Calculated properties

Q: What does PET-OMat-S+D3(BJ) (machine-learned potential) give for zinc-blende aluminum arsenide in F4̄3m, cubic?
A: The average volume per atom is 22.8 Å³/atom.
In experiments on it, the volume is 22.67 Å³/atom (diffraction).

Q: What does SCAN give for RbAlPH in P63mc (+3% biaxial strain in the (0001) plane)?
A: The average volume per atom is 22.5 Å³/atom.

Q: What does r2SCAN give for orthorhombic calcium peroxide in Immm, orthorhombic (remark: without LO-TO splitting)?
A: The top zone-centre optical mode is 903 cm^-1.

Task: estimate the PBEsol result for monoclinic Ge₅SSeTe₃ in Cm, monoclinic ((001) in-plane biaxial strain of +2%, no out-of-plane cell relaxation).
Answer: lowest Γ-point phonon frequency excluding acoustic modes (imaginary reported as negative) 34.51 cm^-1

Q: What does rSCAN give for rhombohedral KHBr₂ in R3̄m, rhombohedral (remark: doubtful: it includes the strain energy of another functional's geometry)?
A: The heat of formation is -1.20 eV atom⁻¹.

Q: What does SevenNet-l3i5 (machine-learned potential) give for SrMgOTe in P63mc (remark: without LO-TO splitting)?
A: The top zone-centre optical mode is 544 cm^-1.

Task: estimate the r2SCAN result for tetragonal Rb₂ScCl₅ in P4/mmm, tetragonal (lattice fixed to that of Cs₂ScCl₅).
Answer: average nearest-neighbor distance 2.779 Å and average nearest-neighbor distance at the 10-coordinate Rb site 3.688 Å

Task: estimate the PET-MAD-S 1.6 (machine-learned potential) result for rhombohedral TlVF₆ in R3̄m, rhombohedral.
Answer: average volume per atom 15.3 Å³/atom

Task: estimate the PBEsol result for hexagonal La₂Ni₂AsP in P6̄m2, hexagonal.
Answer: basal-plane ρλ 23.18 10⁻¹⁶ Ω m², ρλ product along [001] 63.96 10⁻¹⁶ Ω m², polycrystalline Poisson's ratio ν (Hill average) 0.307, longitudinal wave speed c_L in a polycrystal 4.991 km/s, aggregate shear-wave velocity V_S 2.633 km/s and Debye temperature from elastic wave velocities 327.3 K

Task: estimate the DD-RSH-CAM result for SrCoO6Br in P312 (-1% uniaxial strain along [0001]).
Answer: calculated minimum direct band gap 4.943 eV

Task: estimate the HISS result for monoclinic K₂LaBiTe₄ in P2/m, monoclinic.
Answer: calculated minimum direct band gap 2.415 eV

Task: estimate the LAK result for rhombohedral Rb₄PI in R3̄m, rhombohedral.
Answer: mean density of states in a window of roughly ±0.2 eV centred on E_F 0.491 states/eV per atom

Q: What does HSE06 give for orthorhombic Sc₆AlN₇ in Immm, orthorhombic (under biaxial strain of +1.6% in the (001) plane)?
A: The calculated band gap is 1.14 eV.

Task: estimate the MACE-MPA-0 (machine-learned potential) result for orthorhombic VCo₂ in Immm, orthorhombic (remark: without LO-TO splitting).
Answer: top zone-centre optical mode 245 cm^-1

Task: estimate the MACE-MPA-0 (machine-learned potential) result for Cd3SnTe4 in R-3m.
Answer: lowest Γ-point phonon frequency excluding acoustic modes (imaginary reported as negative) 13.09 cm^-1

Q: What does PBEsol give for NiAu4Ag in P4/mmm (remark: without LO-TO splitting)?
A: The top zone-centre optical mode is 220 cm^-1.

Q: What does PBEsol give for cubic mercury telluride in F4̄3m, cubic (uniaxial [110] strain of -0.5%) (remark: without LO-TO splitting)?
A: The top zone-centre optical mode is 110 cm^-1.
Measurements on HgTe (zinc blende, F-43m) find a highest zone-centre phonon of 116 cm⁻¹ (film, 1.5 K, resonant Raman scattering).

Q: What does r2SCAN give for monoclinic Au₄Zr₂Se₃S₃ in Cm, monoclinic?
A: The heat of formation is -0.78 eV atom⁻¹.

Task: estimate the r2SCAN result for NiGa2S4 in I-4.
Answer: maximum local spin moment 1.327 μ_B

Q: What does HSE06 give for monoclinic Ti₂InN in C2/m, monoclinic?
A: The calculated band gap is 0.00 eV.
When Ti2InN (Cr2AlC type, P63/mmc) is measured, the band gap is 0 eV (a metal, no gap).

Q: What does PBEsol give for trigonal HfZr₃Ge₂N₂ in P3m1, trigonal (lattice fixed to that of HfZr₃Sn₂N₂)?
A: The mean density of states in a window of roughly ±0.2 eV centred on E_F is 0.415 states/eV per atom.

Task: estimate the PET-OMAD-S (machine-learned potential) result for cubic Ba₂CuIn in Fm3̄m, cubic (remark: without LO-TO splitting).
Answer: top zone-centre optical mode 96 cm^-1

Task: estimate the r2SCAN result for rhombohedral zinc silicon arsenide in R3m, rhombohedral.
Answer: average volume per atom 21.8 Å³/atom

Task: estimate the HSE06 result for Hf3ZrN4 in P4/mmm.
Answer: calculated band gap 0.00 eV

Task: estimate the rev-vdW-DF2 result for rhombohedral Au₂SiSb in R3m, rhombohedral.
Answer: heat of formation 0.09 eV atom⁻¹

Q: What does rev-vdW-DF2 give for orthorhombic V₅Cu in Cmmm, orthorhombic?
A: The mean density of states in a window of roughly ±0.2 eV centred on E_F is 1.199 states/eV per atom.

Task: estimate the PBEsol result for tetragonal LuSi₂NbO₈ in I4̄m2, tetragonal.
Answer: static dielectric constant ε_0 14.0

Q: What does B3LYP give for monoclinic NaLiBe₂Sb₂ in C2/m, monoclinic?
A: The calculated band gap is 1.92 eV.

Q: What does r2SCAN give for monoclinic Ba₃Sr₂N₂S₂ in Cm, monoclinic?
A: The average distance from Sr to its 3 nearest neighbors is 2.823 Å and the average distance from Ba to its 3 nearest neighbors is 2.845 Å.

Task: estimate the PBEsol result for monoclinic In₂GeBr₂I₂ in C2/m, monoclinic.
Answer: heat of formation -0.61 eV atom⁻¹

Q: What does SG4 give for tetragonal Hg₂SnGeP₄ in I4̄, tetragonal?
A: The heat of formation is 0.03 eV atom⁻¹.

Task: estimate the PBEsol result for orthorhombic W₃Zn₂CdIn₆ in Fmmm, orthorhombic.
Answer: lowest Γ-point phonon frequency excluding acoustic modes (imaginary reported as negative) 50.97 cm^-1